First-principles data

## CoFeMn (I4mm, no. 107)
PBEsol results
DOS within ~0.2 eV of EF: 1.130 states/eV per atom
Fermi velocity averaged over the Fermi surface: 2.702 10⁵ m/s
largest on-site spin moment: 2.385 Bohr magnetons

## ordered Sc0.8Ga0.2N (R-3m, no. 166), at the lattice parameters of Sc4InN5
SCAN results
electron effective mass m*: 0.37 m0

## In2GaN3 (P3m1, no. 156)
PBEsol results
remark: doubtful: it includes the strain energy of another functional's geometry
ΔHf: -0.13 eV per atom

## MgGeO3 (C2/m, no. 12)
PBE0 results
calculated VBM–CBM gap: 5.22 eV
measured: MgGeO3 (Pbca): optical gap = 5.68 eV (polycrystal, 295 K, diffuse reflectance)

## SnPbI4, ultrathin sheet
HSE06@PBE results
IP: 6.50 eV

## 3C-SiC (F-43m)
LAK results
remark: doubtful: it includes the strain energy of another functional's geometry
energy difference ΔE with respect to the Pmma phase: -922.0 meV per atom

## Ce4AuPdCu2 (Pmmm)
PBE results
average volume per atom: 21.6 A^3/atom

## SnNbBa2O6 (P4/mmm, no. 123)
PBEsol results
DOS within ~0.2 eV of EF: 0.071 states/eV per atom

## YSc3Al3N7 (R3m)
PBEsol results
ΔHf: -1.63 eV per atom

## Co3NiSi8 (Cmmm, no. 65), +1.6% biaxial strain parallel to (010), zero out-of-plane strain
PBE results
⟨dNN⟩: 2.337 Å
shortest bond length from Co to its first coordination sphere: 2.332 Å
maximum first-shell bond length around cobalt: 2.353 Å

## Sc8AlInN10 (P2/m), +4.5% biaxial strain in the (001) plane, other dimensions held
LDA results
remark: doubtful: the gap is so narrow that the bands may be inverted
electron effective mass m*: 0.34 m0

## LaGa2 (P6/mmm)
PBEsol results
lowest zone-center optical phonon frequency (negative if imaginary): 61.64 cm^-1